Calculated properties

Ag2 Si1 Te3 (Cc) was studied in r2SCAN+rVV10, where its occupation n_4d per Ag atom equals 9.9, its DOS-weighted average of E − E<sub>VBM</sub> over occupied Ag 4d states equals -4.03 eV, its occupation n_3p per Si atom equals 2.5, its occupation n_5s per Te atom equals 1.8, its DOS-weighted average of E − E<sub>VBM</sub> over occupied Te 5s states equals -11.46 eV and its occupation n_5p per Te atom equals 4.5.
B2 C1 Fe2 Y2 (C2/m) was studied in r²SCAN, where its formation energy from the elements equals -0.39 eV/atom.
Pd3 Pt1 S6 Tl2 (P-3m1) was studied in r²SCAN, where its average volume per atom equals 22.1 Å^3/atom.
In experiments on BiB3O6 (C2), the band gap is 4.55 eV (single crystal). Within r2SCAN + SOC, β-BiB3O6 (P21/c) is found to have a r2SCAN E<sub>g</sub> w/ SOC of 3.76 eV.
When NaNbO3 (Pbcm) is measured, the band gap is 3.26 eV. Within r²SCAN, NaNbO3 (R3c) is found to have an electronic band gap at the r2SCAN level without SOC of 3.33 eV.
Within r²SCAN, La3BiO4Se3 (Amm2) is found to have an average volume per atom of 20.8 Å^3/atom.
Within r²SCAN, Ir1 O6 Rh1 Yb2 (C2/m) is found to have a minimum iridium–oxygen bond distance d<sub>min</sub> of 2.00 Å, a minimum rhodium–oxygen bond distance d<sub>min</sub> of 2.02 Å and a minimum ytterbium–oxygen bond distance d<sub>min</sub> of 2.22 Å.
Ag4 Ba2 Mg1 Zn3 (P-4m2) was studied in r²SCAN, where its Mg quadrupolar coupling magnitude equals 3.14 MHz and its highest NQR transition frequency for Mg equals 0.943 MHz.
Al8 Co1 O16 Zn3 (P-4m2) was studied in r2SCAN+U, where its occupation n_2p per O atom equals 5.2 and its DOS-weighted average of E − E<sub>VBM</sub> over occupied O 2p states equals -3.43 eV.
Ir3 Rh3 Ti2 (Pm) was studied in r²SCAN, where its real dielectric function ε<sub>1</sub>(633 nm) equals 12 and its imaginary permittivity ε″ at 633 nm equals 40.
Au1 Si2 Y1 (P2<sub>1</sub>/m) was studied in r²SCAN, where its ε″ (interband, 3 eV) equals 17 and its ε″ (interband, 5 eV) equals 8.4.
Within r2SCAN+rVV10, Bi1 Sb1 Sn4 Te2 (P2/m) is found to have a Sb quadrupolar coupling magnitude of 41.1 MHz and a highest NQR transition frequency for Sb of 11.9 MHz.
Within r2SCAN+rVV10, Cs2GeCl4 (I4/mmm) is found to have an average volume per atom of 33.2 Å^3/atom.
Within r²SCAN, Al1 Ba1 Mg1 Pt1 (R3m) is found to have a Mg quadrupolar coupling magnitude of 14.2 MHz, a highest NQR transition frequency for Mg of 4.26 MHz, an EFG tensor eigenvalue V<sub>zz</sub> for Al of 4.83 ×10²¹ V/m², an asymmetry parameter of the electric field gradient at Al of 0.00, an Al quadrupolar coupling magnitude of 17.1 MHz and a highest NQR transition frequency for Al of 5.13 MHz.
Within r²SCAN, C2 Ge1 Mo4 Sn1 (P-6m2) is found to have a maximum ρλ over the transport axes of 20.2 ×10⁻¹⁶ Ω m².
Sr3Ag4Si4 (Immm) was studied in r²SCAN, where its shear modulus of elasticity equals 32.6 GPa, its tensile modulus equals 83.6 GPa, its Poisson's ratio equals 0.28, its mass density equals 5.34 g cm⁻³, its K equals 63.0 GPa and its universal anisotropy equals 0.17.